1. AgPdO2 in #47: r2SCAN meta-GGA calculated band gap 0.00 eV
2. ZnTiNb2O8 in #3: HSE06 hybrid DFT calculated band gap 4.14 eV
3. Ta2Ga in #136: r2SCAN meta-GGA calculated band gap 0.00 eV
4. Sc3MgN in #221: HSE06 hybrid DFT calculated band gap 0.00 eV
5. La16Mo7TeO48 in #8: HSEsol calculated band gap 4.45 eV
6. MgAl2Se2S2 in #166: HSE06 hybrid DFT calculated band gap 3.24 eV
7. PdAl8Si7O28 in #1: HSE06 hybrid DFT calculated band gap 2.24 eV
8. ordered ZnSn0.5Si0.5As2 in #82: r²SCAN+rVV10 calculated band gap 1.03 eV
9. Ra2HoSbO6 in #225: HSE06 hybrid DFT (remark: 4f levels left out) calculated band gap 5.21 eV
10. Sm3AuO6 in P-1: r²SCANh (remark: 4f levels left out) calculated band gap 3.19 eV
11. Ca2V2O7 in P-1: DD-r²SCANH calculated band gap 5.74 eV; vs experiment: band gap 2.67 eV (powder, UV-visible absorption edge)
12. RbCO in I4/mmm: HSE06 hybrid DFT calculated band gap 3.50 eV
13. Y3CdN in Imma: HSE06 hybrid DFT calculated band gap 0.00 eV
14. La2MgTiO6 in P21/c: HSE06 hybrid DFT calculated band gap 5.01 eV
15. zabuyelite (Li2CO3) in C2/c: DD-RSH-CAM calculated band gap 10.87 eV; vs experiment: optical gap 7.5 eV (roughly, between 7.1 and 7.6 eV by the onset's assumed shape, at 295 K, by reflection electron energy loss spectroscopy)
16. SrGa2Se4 in #66: DD-r²SCANH with spin-orbit coupling calculated band gap 3.17 eV
17. AgInSnS4 in #74: HSE06 hybrid DFT calculated band gap 1.49 eV
18. PaC in #225: r2SCAN meta-GGA calculated band gap 0.00 eV
19. Ba24Sr11CaO36 in Pmm2: r²SCAN0 calculated band gap 4.48 eV
20. Sc7ZrB24O48 in P1: HSE06 hybrid DFT calculated band gap 1.62 eV
21. Gd2OS2 in #62: r2SCAN meta-GGA calculated band gap 2.36 eV
22. Ti12Sn3O28(CO4) in C2: r²SCANh calculated band gap 3.80 eV
23. double perovskite Ca2ScTaO6: r²SCAN+U+rVV10 calculated band gap 4.34 eV
24. α-SeO2: HSE06 hybrid DFT calculated band gap 5.07 eV